[r2SCAN+rVV10] AgTh2 (space group I4/mcm, #140), (211) surface plane: surface energy γ = 1.35 J/m2
[r2SCAN+rVV10] WCdN2 (space group P63mc, #186): shear modulus G = 96 GPa, Young's modulus (Y) = 250 GPa
[derived from HSE06, and from the study of self-trapping (r2SCAN, with the carrier's self-interaction removed), with any spin-orbit correction] cubic CaSiO3 perovskite (space group Pm-3m): calculated separation of the self-trapped hole level from the CBM (any SOC correction included in the gap) = 4.57 eV
[DFT (r2SCAN)] VTi4Ge3 (space group I4/mcm, #140): minimum site-exchange energy of two unlike atoms = 0.51 eV
[DFT (r2SCAN)] CuHfGe (space group Pnma, #62), (210) surface plane (remark: on (210), O next to Hf, H to Ge and Hf): energy barrier for H2O dissociation from the molecularly adsorbed state (r²SCAN) = 0.60 eV, transition-state energy E_TS for dissociative adsorption of H2O (r²SCAN) = -0.587 eV
[G0W0 with spin-orbit coupling] Al3LaO6 (space group C2/c, #15): calculated energy band gap = 6.88 eV
[DFT (r2SCAN)] VTi2C3 (space group Immm, #71): net magnetization = 0.00 μB per atom
[DFT (r2SCAN)] Ta5Mo3 (space group Im-3m): current spin polarisation (positive for majority spin) = 0.00 %, ħω_p (minimum over directions) = 7.32 eV, plasma frequency maximized over polarization directions = 7.32 eV, electron mean free path–resistivity product λρ_0 = 5.9 10⁻¹⁶ Ω m², minimum ρλ over the transport axes = 5.9 10⁻¹⁶ Ω m², resistivity scaling figure of merit ρ_0 × λ (worst axis) = 5.9 10⁻¹⁶ Ω m²
[DFT (r2SCAN)] Ga2CdSe2S2 (space group C2, #5): bulk modulus B = 41 GPa
[DFT (r2SCAN)] titanium dioxide(B): mean atomic volume = 11.9 Å³ per atom; vs expt.: TiO2 (P42/mnm): volume 10.40 Å³/atom (diffraction)
[DFT (r2SCAN)] Ba8Nb7O24 (space group P-3m1): mean atomic volume = 14.2 Å³ per atom
[r2SCAN+rVV10] SrTe2S (space group P-421m, #113): net magnetization = 0.00 μB per atom
[DD-r2SCANH with spin-orbit coupling] BiLaO2I2 (space group P4mm, #99): calculated energy band gap = 2.32 eV
[DFT (r2SCAN)] Ta5HfC4 (space group C2/m, #12): mean atomic volume = 13.1 Å³ per atom
[DFT (r2SCAN)] Ga6Pt4Zr (space group P-6m2, #187): mean atomic volume = 16.4 Å³ per atom
[DFT (r2SCAN)] RuMg2Si2 (space group C2/m, #12): calculated energy band gap = 0.00 eV